First-principles data

La2Ni2Ga (P4/mbm), (100) surface, 10.8 Å film | r²SCAN+rVV10 | surface energy 1.34 J/m²
LaO2 (P-1, No. 2) | DFT (r2SCAN) | volume 16.2 Å³ per atom
(101)-oriented Cu2Ag surface (I4/mmm, No. 139), 10.6 Å slab | hybrid DFT (HSE06) | density of states within about 0.2 eV of the Fermi level 0.247 states/eV per atom
La2Au3AgAl4 (C222), Pb substituting for Al (site 2 of 3), 1 in 12 | hybrid DFT (HSE06) | substitution energy 1.03 eV
Al4Ni3Rh (P4/mmm, No. 123), substitutional platinum impurity at the rhodium site (Pt_Rh), 1 out of 4 | hybrid DFT (HSE06) (remark: doubtful: it includes the strain energy of another functional's geometry) | substitution energy 0.49 eV
(001)-oriented MnWTa2 surface (Pmma, No. 51), 8.8 Å slab | HISS+SOC | density of states within about 0.2 eV of the Fermi level 0.447 states/eV per atom
PdRuLaSi2 (I-4m2, No. 119), substitutional yttrium impurity at the lanthanum site (Y_La), 1 out of 9 | DFT-PBEsol | substitution energy -0.25 eV
Nb2AlLuO8 (P1, No. 1), substitutional titanium impurity at the niobium site (Ti_Nb) (6-fold site), 1 out of 6 | PET-OMat-S+D3(BJ) (machine-learned potential) | substitution energy 0.31 eV
AlLaO3 (P2_1/m, No. 11) | WC | calculated band gap 4.45 eV [observed: AlLaO3 (perovskite, R-3c): band gap = 5.6 eV]
WGe2 (Pnma, No. 62) | DFT-PBEsol | volume 15.6 Å³ per atom
Ti2AlC MAX phase (P63/mmc), Mg substituting for Ti, 1 in 16 | DFT (r2SCAN) | lattice constant a 3.060 Å | lattice constant c 13.79 Å | mean distance from the doped site to its 3 nearest neighbours 2.236 Å | change in volume per atom 0.861 %
SnLi2I4 (P-1, No. 2), neutral iodine vacancy (V_I) (5-fold site), 35-atom host supercell | r²SCAN0 | calculated gap between filled and empty levels 1.900 eV | net spin moment of the cell 1 μB | largest spin moment on one atom 0.256 μB
Rh5Ba2Ge4 (Fmmm, No. 69), neutral interstitial nitrogen (N_i), 33-atom host supercell | DFT (r2SCAN) | largest shift of a host atom 0.198 Å
(11-20)-oriented Ni7Co2 surface (P-31m, No. 162), 8.5 Å slab | DFT (LDA) | work function 4.88 eV
BiLa3O (R-3m, No. 166), substitutional carbon impurity at the oxygen site (C_O), 1 out of 7 | DFT (r2SCAN) | lattice constant a 7.209 Å | lattice constant c 8.799 Å | mean distance from the doped site to its 6 nearest neighbours 2.550 Å | change in volume per atom 1.214 %
Sr2IrZn7 (P-4m2), neutral Zn vacancy (site 3 of 5), 30-atom cell, from the pure elements | DFT (r2SCAN) | defect formation energy 1.14 eV
GaPd9Ta2 (P4/mmm, No. 123), neutral palladium vacancy (V_Pd) (site 3 of 4), 24-atom host supercell | SOGGA | density of states within about 0.4 eV of the Fermi level 0.648 states/eV per atom
Ga2TeSe (P6_3mc, No. 186), nanosheet, 1-layer-thick film | evGW0@r²SCAN | calculated band gap 2.94 eV [observed: GaTe0.5Se0.5 (alloy, monoclinic, C2/m): band gap = 1.8 eV (nanostructure, photoluminescence)]
RhCoAs2S2 (P2_1, No. 4) | HLE17 | onset of strong absorption (10 per μm) 1.327 eV | reflectance at 589 nm 52.84 % | refractive index at 589 nm 4.594 | extinction coefficient at 589 nm 2.770 | refractive index at 193 nm 1.187 | extinction coefficient at 193 nm 1.980
Al2Nb2Ti (P4/mbm, No. 127), substitutional hafnium impurity at the titanium site (Hf_Ti), 1 out of 6 | DFT (LDA) | density of states within about 0.4 eV of the Fermi level 0.771 states/eV per atom
(110)-oriented Pt2YMg surface (P4/mmm, No. 123), 7.3 Å slab | HSE12+SOC (remark: doubtful) | work function 3.86 eV
Sc3Au3ZnSn2 (Amm2) | DFT-PBEsol | density of states within about 0.4 eV of the Fermi level 0.449 states/eV per atom
Hf2S3Se (P-3m1, No. 164) | rev-vdW-DF2 | calculated band gap 0.69 eV
Hf2Pt9Ga (P4/mmm), neutral Hf vacancy, 24-atom cell, from the pure elements | MACE-MPA-0 (machine-learned potential) | defect formation energy 5.17 eV
Ga3In3Fe2Sc8 (I4/mmm, No. 139) | DFT-PBEsol | bulk modulus 89 GPa
ferroelectric NbLiO3, substitutional zinc impurity at the lithium site (Zn_Li), 1 out of 8 | DFT-PBEsol | calculated widest gap near the Fermi level 2.975 eV | calculated gap between filled and empty levels 0.000 eV [observed: undoped NbLiO3 (R3c): optical gap = 3.81 eV (powder, direct allowed Tauc fit, UV-Visible Tauc plot)]
CaAs2 (P21/m), (010) surface, 9.4 Å film | DFT (r2SCAN) | mean distance to the nearest neighbour 2.611 Å | distance between the film's outermost nuclei 7.781 Å | shortest distance between two atoms 2.349 Å
Ag2ScSr (P4/mmm, No. 123), substitutional magnesium impurity at the silver site (Mg_Ag), 1 out of 16 | r²SCAN+SOC (remark: doubtful: it includes the strain energy of another functional's geometry) | substitution energy 0.57 eV
Sr4Ag (Fdd2), (010) surface, 7.5 Å film | EV93 | density of states within about 0.2 eV of the Fermi level 0.985 states/eV per atom
Y3ScSi6Ge6 (Cm) | DFT (r2SCAN) | bulk modulus 87 GPa
(110)-oriented ZnCo4Hf5 surface (P4/mmm, No. 123), 8.9 Å slab | HISS | calculated band gap 0.00 eV
Ga2SSeTe (Cc, No. 9), substitutional arsenic impurity at the selenium site (As_Se), 1 out of 6 | MACE-MPA-0 (machine-learned potential) | substitution energy 1.34 eV